Simulation summary

crystal, symmetry, system, experiment, functional, remark, result
InS (indium monosulfide), #58, "+1.5% [001] uniaxial strain, lateral dimensions fixed", "unstrained InS (Pnnm): smallest direct gap 2.44 eV (single crystal, 300 K, optical measurements)", r²SCAN50, "doubtful: a control may not isolate what it is meant to, or may not be quite as described", computed minimum direct band gap 4.946 eV
Mg3Au4Al, #139, -, -, LDA, -, E_f -0.59 eV atom⁻¹
LaIrAg, #74, -, -, PBEsol, without LO-TO splitting, maximum zone-center phonon frequency (no LO-TO splitting) 254 cm-1
SrNb2O6 (strontium metaniobate), #162, -, "SrNb2O6 (P21/c): band gap 4.18 eV (powder, UV-vis diffuse reflectance absorption edge)", HSE06, -, computed Eg 5.39 eV
C6H12N2PdS4, P-1, "-3% biaxial strain in the (100) plane, other dimensions held", -, HSE06+D3, -, computed minimum direct band gap 3.531 eV; strain energy Es 2.863 meV atom⁻¹; average in-plane stress (tensile positive) -1.162 GPa
Ag2HgSiSe2Te2, Fmm2, -, -, PET-MAD-S 1.6 (machine-learned potential), -, V/N 28.8 Å³ per atom
Cu2SiSe3, #9, +4.5% (100) biaxial strain, -, PET-OMat-S (machine-learned potential), -, V/N 22.6 Å³ per atom
SrPt2SnGe, P4/nmm, -, -, HLE17, -, computed Eg 0.00 eV